Calculated properties

1. Rb4CaCd3Cl12 (Im-3m, #229): DFT (LDA) average electron effective mass 0.34 m₀
2. (100)-oriented TiNiGe2 surface (Pmn21, #31), 3.9 Å thick layer: MACE-MPA-0 (machine-learned potential) specific surface energy 1.06 J/m2
3. (11-20)-oriented PbAl2HfO6 surface (P-3m1, #164), 3.5 Å thick layer: DFT-PBE E_vac − E_VBM 5.26 eV
4. ordered InAs0.75P0.25 (P-43m, #215): GFN1-xTB (tight binding) Voigt–Reuss–Hill shear modulus 14.99 GPa, polycrystalline Young's modulus (Hill) 41.32 GPa, E_mix (ref. InAs and InP, both F-43m) -18.67 meV per atom, ν_VRH 0.378, Vickers hardness (empirical model) 2.264 GPa, longitudinal acoustic velocity (polycrystalline average) 3.774 km/s
5. HfTi2 (P-6m2), (11-20) surface, 4.7 Å film: DFT-PBEsol density of electronic states g(E) within roughly 0.2 eV on either side of the Fermi level 1.936 states/eV per atom
6. zinc-blende GaN (F-43m): PET-OMat-S (machine-learned potential) cell volume per atom 11.8 Å3/atom [measured: GaN (P63mc): volume 11.52 Å³/atom (diffraction)]
7. ordered ZnS0.5Se0.5 (P-4m2, #115): DFT-PBEsol unit cell dimension a 3.884 Å, lattice parameter c 5.490 Å
8. CsKTl2O2 (P-1), neutral Cs interstitial, 36-atom cell: DFT-r2SCAN greatest distance moved by any host atom 2.864 Å
9. BiSc2InN4 (P4/mmm, #123), neutral vacant bismuth site, periodic cell with 32 atoms: DFT-PBE density of electronic states g(E) within roughly 0.4 eV on either side of the Fermi level 0.134 states/eV per atom
10. (010)-oriented SnGeSb2Se2Te3 surface (Cm, #8), 8.9 Å thick layer: rSCAN E_vac − E_F 4.77 eV
11. (010)-oriented GaAl2PAs2 surface (Imm2, #44), 18.0 Å thick layer: SCAN E_vac − E_VBM 5.52 eV
12. MnCo3 (Pmmm), (110) surface, 6.1 Å film: DFT-PBE DOS spin polarization near E_F -37.59 %, largest local magnetic moment (spin contribution) 3.635 μB
13. wurtzite SiGe (P63mc), (10-10) surface, 13.6 Å film, hydrogen-capped: optB88-vdW electron affinity (EA) 3.75 eV
14. (110)-oriented MnFe2Co surface (P4mm, #99), 4.0 Å thick layer: DFT-PBE specific surface energy 2.46 J/m2
15. (11-20)-oriented Al2CO surface (P-6m2, #187), 3.5 Å thick layer: DFT-PBEsol specific surface energy 1.25 J/m2
16. (100)-oriented SiGeN2O surface (P21, #4), 19.3 Å thick layer: SevenNet-0+D3(BJ) (machine-learned potential) specific surface energy 1.83 J/m2
17. (100)-oriented BaClBr surface (P4/nmm, #129), 9.9 Å thick layer: DFT-PBE electron affinity (EA) 2.04 eV
18. ordered Ta1.5Nb0.5O5 (Pm, #6): DFT (LDA) unit cell dimension a 5.622 Å, unit-cell edge length b 3.521 Å, lattice parameter c 11.76 Å
19. C, nitrogen substitutional in a sheet, site fraction 1/32: PET-OMat-S+D3(BJ) (machine-learned potential) substitution energy 0.19 eV
20. Rb2Sn2O3 (R-3m, #166): DFT-PBE cell volume per atom 24.6 Å3/atom [measured: volume 23.07 Å³/atom (diffraction)]
21. ZrTa2C3 (Pmmn), (010) surface, 4.6 Å film: DFT-r2SCAN E_vac − E_F 3.06 eV
22. ordered BiSbSe2.5S0.5, isolated sheet: HSE06@PBE electron affinity (EA) 4.88 eV
23. (010)-oriented ordered TaW0.5Mo0.5Si4 surface (Cmm2, #35), 12.0 Å thick layer: DFT-PBEsol E_vac − E_F 4.33 eV
24. rhombohedral Bi (R-3m), (0001) surface, 15.5 Å film: DFT-PBE (remark: doubtful) density of electronic states g(E) within roughly 0.2 eV on either side of the Fermi level 0.117 states/eV per atom
25. ordered In0.5Al0.5P0.5Sb0.5 (R3m, #160): DFT (LDA) unit cell dimension a 4.187 Å, lattice parameter c 20.92 Å
26. IrPd (P4/mmm, #123): MACE-MPA-0 (machine-learned potential) single-crystal elastic constant C44 143.6 GPa, ν_VRH 0.315, longitudinal acoustic velocity (polycrystalline average) 4.915 km/s, transverse elastic wave velocity in the polycrystal 2.554 km/s, θ_D from the mean sound velocity 347.4 K
27. (110)-oriented half-Heusler MnPtSb surface, 11.0 Å thick layer: DFT-r2SCAN net magnetic moment μ 1.40 μ_B/atom
28. Ti2Pt2GeSi (R3m), V substituting for Ti (10-fold site), under -0.8% of biaxial strain in the (0001) plane ({111} on the underlying cubic axes), 1 in 8: AM05 total spin moment per cell 0.948 μB, largest local magnetic moment (spin contribution) 1.067 μB
29. WGeSi (I4mm, #107), vanadium substitutional on tungsten, with 11.1% vanadium: DFT-PBEsol density of electronic states g(E) within roughly 0.4 eV on either side of the Fermi level 0.231 states/eV per atom
30. Ta2WN3 (P-62m, #189): PET-MAD-S 1.6 (machine-learned potential) cell volume per atom 11.2 Å3/atom
31. ordered MoS0.5SeTe0.5 (P21/m, #11), neutral vacant sulfur site, 24-atom cell, chemical potentials of the pure elements: PBE+D3(BJ) E_form 3.44 eV
32. WAu7 (Im-3m, #229): PET-OMat-S (machine-learned potential) single-crystal elastic constant C11 133.1 GPa, single-crystal elastic constant C12 146.4 GPa, single-crystal elastic constant C44 40.45 GPa, Γ-point frequency of the computational cell's topmost phonon branch 144.8 1/cm